Computed values

Task: estimate the rev-vdW-DF2 result for a neutral vacant Mo site (site 3 of 3) in ordered W0.25Mo0.75STe (space group Pm, #6) (supercell size: 24 atoms, reference: pure elements).
Answer: E_form 4.21 eV

Task: estimate the PET-MAD-S 1.6 (machine-learned potential) result for a neutral W-on-Nb antisite defect in WNb2 (space group P-3m1, #164) (biaxially strained by +1% in the (0001) plane ({111} in cubic notation), cell of 27 atoms, tungsten-rich conditions).
Answer: E_form -0.14 eV

Q: What does PBE+D3(BJ) give for yttrium monochloride (space group R-3m, #166)?
A: The average volume per atom is 27.4 Å³/atom.

Q: What does PBE give for γ-TaNO?
A: The calculated Eg is 2.21 eV.
Experimentally, it has an optical gap of 2.15 eV (roughly, at an unstated temperature).

Task: estimate the PBE result for a (010)-oriented film of TiRe (t_film ≈ 9 Å, surface ∥ parent {110}_cubic, outermost Ti → Nb).
Answer: workfunction 4.78 eV

Task: estimate the MACE-MPA-0 (machine-learned potential) result for Sn2CGe (space group R3m, #160).
Answer: modulus of rigidity (Hill average) 24.94 GPa, VRH Young's modulus 67.20 GPa, elastic modulus C11 105.7 GPa, elastic modulus C12 52.72 GPa, elastic modulus C13 56.64 GPa and elastic modulus C33 118.2 GPa

Q: What does PBEsol give for Mg substituting for Al in In2AlAs2Sb (space group P3m1) (1 in 4)?
A: The a is 4.323 Å, the c-axis lattice parameter is 10.69 Å, the mean dopant–neighbour distance over the 4 closest atoms is 2.712 Å and the relative variation of the volume per atom is 0.870 %.

Q: What does PBEsol give for Y3Hf (space group Imm2, #44)?
A: The electronic DOS in a window of about ±0.4 eV centered on the Fermi energy is 1.433 states/eV per atom, the Drude ħω_p (rms average over x, y and z) is 3.127 eV, the product of resistivity and electron mean free path, averaged over directions is 14.40 10⁻¹⁶ Ω m² and the mixing energy relative to Y and Hf in the P63/mmc structure is 119.3 meV per atom.

Q: What does rev-vdW-DF2 give for Au substituting for Pd in PtPdSe4 (space group P21/c) (1 in 4)?
A: The calculated E_LUMO − E_HOMO is 0.000 eV.

Task: estimate the PBE result for the (110) facet of anatase-type zirconium(IV) oxide (space group I4_1/amd, #141) (d_slab = 5.6 Å).
Answer: calculated Eg 4.09 eV
Experimentally, bulk ZrO2 (phase not stated) has a band gap of 5.8 eV (indirect).

Q: What does PBEsol give for a neutral Si-on-C antisite defect in Si2CGe (space group P6_3mc, #186) (supercell size: 32 atoms)?
A: The mean outward relaxation of the nearest neighbours around the defect is 0.268 Å and the largest host-atom relaxation distance is 0.386 Å.

Q: What does r2SCAN give for Zr2SiGeO8 (space group Pmmm)?
A: The formation energy is -2.83 eV per atom.

Task: estimate the LAK result for ordered MgIn2Sb0.5As0.5 (space group Cc, #9) (remark: doubtful: it includes the strain energy of another functional's geometry).
Answer: formation energy referenced to the Cm phases of MgIn2Sb and MgIn2As 10.53 meV per atom

Task: estimate the PBEsol result for Al substituting for Si (site 1 of 2) in 6R-CaSi2 (space group R-3m) (25% Al).
Answer: a 3.992 Å, c-axis lattice parameter 29.41 Å, mean dopant–neighbour distance over the 3 closest atoms 2.362 Å and relative variation of the volume per atom 5.732 %

Q: What does r2SCAN give for Ba3SrCo4O12 (space group Pm)?
A: The electronic DOS in a window of about ±0.4 eV centered on the Fermi energy is 0.371 states/eV per atom, the spin polarization ratio near the Fermi energy is -93.62 % and the maximum site-projected spin moment is 0.816 μB.

Task: estimate the LDA result for a sheet of BiSbTe3 (space group Cm) (2 layers).
Answer: calculated minimum direct band gap 0.492 eV

Task: estimate the PBEsol result for ZrTiNbN3 (space group Imm2, #44).
Answer: average volume per atom 10.6 Å³/atom

Q: What does r2SCAN give for the (11-20) facet of hcp rhenium (space group P6_3/mmc, #194) (d_slab = 8.3 Å) (remark: doubtful: it includes the strain energy of another functional's geometry)?
A: The surface energy per unit area is 3.23 J/m2.

Task: estimate the LDA result for Cd substituting for Pd (next to 3 Au, 2 In, 3 Pd and 3 Sn) in Pd2AuInSn (space group P3m1, #156) (substituted fraction x = 1/12).
Answer: electronic DOS in a window of about ±0.4 eV centered on the Fermi energy 0.381 states/eV per atom

Task: estimate the rSCAN result for the (110) facet of antifluorite dilithium sulfide (d_slab = 10.1 Å).
Answer: E_vac − E_VBM 5.71 eV

Q: What does PBEsol give for the (010) facet of ThReB4 (space group Cmmm, #65) (d_slab = 9.5 Å)?
A: The electronic DOS in a window of about ±0.2 eV centered on the Fermi energy is 0.450 states/eV per atom.

Task: estimate the PET-OMAD-S (machine-learned potential) result for Ti4NbN5 (space group Immm).
Answer: formation energy -1.81 eV per atom

Q: What does optB88-vdW give for ruthenium monoaluminide (space group P2_13, #198)?
A: The calculated Eg is 0.00 eV.
Experiment gives RuAl (Pm-3m) a band gap of 0 eV (metallic, no gap).

Q: What does LAK give for ordered Ta0.75Nb0.25As0.25P0.75 (space group Cm, #8)?
A: The calculated Eg is 0.00 eV.

Task: estimate the LDA result for the (110) facet of thortveitite (scandium pyrosilicate) (d_slab = 15.1 Å).
Answer: surface energy per unit area 1.17 J/m2

Task: estimate the PBEsol result for CsLuS2 (space group R-3m).
Answer: elastic modulus C44 28.99 GPa, Poisson's ratio νH in the Hill approximation 0.240, polycrystalline longitudinal sound velocity 3.885 km/s, speed of sound (shear waves, polycrystal) 2.271 km/s and Debye temperature derived from elastic moduli 250.8 K

Task: estimate the vdW-DF-cx result for Co substituting for Fe in rhombohedral BiFeO3 (space group R3c) (1 in 6).
Answer: calculated widest gap in the density of states around EF 0.384 eV and calculated E_LUMO − E_HOMO 0.000 eV

Task: estimate the PBEsol result for a neutral vacant Ga site (4-fold site) in Ga2Al2N3P (space group P3m1, #156) (supercell size: 32 atoms) (remark: doubtful).
Answer: electronic DOS in a window of about ±0.4 eV centered on the Fermi energy 0.208 states/eV per atom

Q: What does PBE give for ordered Hf0.5Ti0.5S2 (space group Pc, #7)?
A: The a is 6.038 Å, the cell parameter along the b axis is 5.972 Å, the c-axis lattice parameter is 6.245 Å, the density ρ is 5.229 g/cm³, the mean NN distance is 2.446 Å and the angle β between the conventional lattice vectors a and c is 90.64 degrees.

Task: estimate the PET-OMat-S+D3(BJ) (machine-learned potential) result for a 2D sheet of BiSbSe2Te (space group P2/m, #10) (1L nanosheet).
Answer: formation energy -0.19 eV per atom

Q: What does SevenNet-l3i5+D3(BJ) (machine-learned potential) give for the (100) facet of ordered Mg0.8Zn0.2O (space group C2/m, #12) (d_slab = 8.6 Å)?
A: The surface energy per unit area is 3.29 J/m2.

Task: estimate the rev-vdW-DF2 result for gamma-CuTi-type ZrAg (remark: doubtful: it includes the strain energy of another functional's geometry).
Answer: formation energy -0.15 eV per atom